DFT results

RuO$_{2}$ (P4$_{2}$/mnm) was studied in rVV10, where its formation enthalpy equals -1.25 eV atom⁻¹. Experimentally, it has a formation enthalpy of -305 kJ/mol.
BaTi$_{4}$O$_{9}$ (Pmmn) was studied in RPBE, where its formation enthalpy equals -2.92 eV atom⁻¹.
Within r²SCAN+rVV10, wolframite-type MnMoO$_{4}$ is found to have a formation enthalpy of -2.20 eV atom⁻¹. Measurements on MnMoO4 (C2/m) find a formation enthalpy of -284.8 kcal/mol (298 K, solution calorimetry).
Within DFT-PBE, L12 Ni$_{3}$Al is found to have a formation enthalpy of -0.43 eV atom⁻¹. Measurements on it find a formation enthalpy of -36.6 kcal/mol (L1_2).
Within DFT-PBEsol, delafossite CoPdO$_{2}$ (R$\bar{3}$m) is found to have a formation enthalpy of -0.91 eV atom⁻¹.
Within DFT-PBE, L12 TmIn$_{3}$ is found to have a formation enthalpy of -0.36 eV atom⁻¹.
hexagonal Pd$_{2}$Si was studied in DFT-HSE06, where its formation enthalpy equals -0.83 eV atom⁻¹. In experiments on it, the formation enthalpy is -240 kJ/mol, or -0.828 eV/atom (298 K).
Within BEEF-vdW, Mn5Si3O12 (Ia-3d) is found to have a formation enthalpy of -2.10 eV atom⁻¹.
K$_{2}$ZnSn$_{2}$Se$_{6}$ (P4/ncc) was studied in r²SCANh, where its formation enthalpy equals -0.89 eV atom⁻¹.
Within vdW-DF2, Ti5Ge3 (P63/mcm) is found to have a formation enthalpy of -0.46 eV atom⁻¹. Experimentally, it has a formation enthalpy of -558.4 kJ/mol (powder, 298 K, Knudsen effusion mass spectrometry).
PdH (Fm-3m) was studied in optB88-vdW, where its formation enthalpy equals -0.01 eV atom⁻¹.
EuB$_{6}$ (Pm$\bar{3}$m) was studied in vdW-DF-cx, where its formation enthalpy equals -0.50 eV atom⁻¹.
Within r²SCAN, corrected for spin-orbit coupling, FeB-type HfSi is found to have a formation enthalpy of -0.86 eV atom⁻¹. Measurements on it find a formation enthalpy of -142.26 kJ/mol.
Within DFT-r2SCAN, Pb7O4(BO3)Br3 (C2/c) is found to have a formation enthalpy of -1.45 eV atom⁻¹.
Within RPA, epsilon-FeSi (P2$_{1}$3) (r2SCAN-optimized structure) is found to have a formation enthalpy of -0.29 eV atom⁻¹. In the lab, it shows a formation enthalpy of -78.8 kJ/mol (298.15 K).
D022 TiAl3 (I4/mmm) was studied in LAK, where its formation enthalpy equals -0.43 eV atom⁻¹. In the lab, it shows a formation enthalpy of -34 kcal/mol.